DFT results

Crystal & Space group & System & Functional & Remark & ΔH$_f$ [eV per atom] & measured \\
\hline
N$_3$Sc$_2$Y & Immm & - & DFT-r2SCAN & - & -2.1 & - \\
BaHf$_2$O$_6$Sn & P4/mmm & - & DFT-PBEsol & - & -3.0 & - \\
Ba$_2$FeO$_6$Ta & P4/mmm & - & MS2 & not the ground state; doubtful: it includes the strain energy of another functional's geometry & -2.7 & - \\
Cl$_6$CsNaPb$_2$ & P4/mmm & - & DFT-PBE & doubtful: it includes the strain energy of another functional's geometry & -1.4 & - \\
CHf$_2$N$_3$Ti$_2$ & R3m & - & TPSS & doubtful: it includes the strain energy of another functional's geometry & -1.6 & - \\
PbSeSn$_2$Te$_2$ & P3m1 & - & DFT (LDA) & - & -0.3 & - \\
BeS$_2$Zn & P3m1 & - & DFT-PBE & - & -0.9 & - \\
zinc-blende GaN & - & - & DFT-r2SCAN & doubtful: it includes the strain energy of another functional's geometry & -0.7 & GaN (P63mc): formation enthalpy = -130 kJ/mol, or -0.67 eV per atom (a quantity whose measured values have been debated) \\
Pt3Zn3Sn2 & P-6m2 & - & DFT-PBEsol & - & -0.3 & - \\
Re$_3$S$_4$Se$_2$ & - & 2D slab & DFT-PBE & doubtful: it includes the strain energy of another functional's geometry & -0.3 & - \\
CuTa & Pm-3m & initial space group P4/mmm & DFT-PBE & - & 0.2 & - \\
InN$_3$Y$_2$ & P-3m1 & - & DFT-PBEsol & - & -1.2 & - \\
Co10Pd5Ni & Pm & - & r2SCAN+rVV10 & doubtful: it includes the strain energy of another functional's geometry & 0.0 & - \\
Ge3TiO8 & C2/m & - & DFT-PBE & - & -1.9 & - \\
Sn2CdHgTe4 & Cm & - & DFT-PBE & doubtful: it includes the strain energy of another functional's geometry & -0.2 & - \\
Ge$_6$NbRh$_6$ & P6/mmm & - & DFT-r2SCAN & doubtful: it includes the strain energy of another functional's geometry & -0.4 & - \\
FeLa$_2$O$_6$Sc & R-3 & - & DFT-PBEsol & - & -3.0 & - \\
CSi & Cm & - & DFT-r2SCAN & doubtful: it includes the strain energy of another functional's geometry & 0.5 & CSi (3C, F-43m): formation enthalpy = -62.7 kJ/mol (298 K) \\
cubic spinel In$_2$O$_4$Zn & - & - & DFT-PBEsol & - & -1.6 & - \\
AlO$_3$Sc & R3c & - & revPBE & doubtful: it includes the strain energy of another functional's geometry & -3.0 & - \\
InP$_3$ & R-3m & - & LAK & doubtful: it includes the strain energy of another functional's geometry & -0.1 & - \\
FeMnPd$_9$Pt & P3m1 & - & DFT-PBEsol & - & -0.1 & - \\
CoHfSi$_2$ & Pmma & - & SevenNet-l3i5 (machine-learned potential) & - & -0.5 & - \\
MoNbSe$_8$W$_2$ & P-6m2 & - & PBE+D3(BJ) & - & -0.7 & - \\